Computed values

compound	symmetry	functional	r2SCAN volume at 300 K including vibrational effects [A^3/atom]	experiment
Zr3O	R32, No. 155	r2SCAN, at 300 K with vibrations	18.12	Zr3O (R-3c): volume = 17.83 Å³/atom (diffraction)
chromium aluminum carbide MAX phase	P6_3/mmc, No. 194	r2SCAN, at 300 K with vibrations	11.42	-
wolframite-type scandium tantalate	-	r2SCAN, at 300 K with vibrations	11.73	-
InBiTe2	R-3m, No. 166	r2SCAN+rVV10, at 300 K with vibrations	33.44	-
Sn3Zr5	P6_3/mcm, No. 193	r2SCAN+rVV10, at 300 K with vibrations	22.73	-
NbLuC2	R-3m, No. 166	r2SCAN, at 300 K with vibrations	12.65	-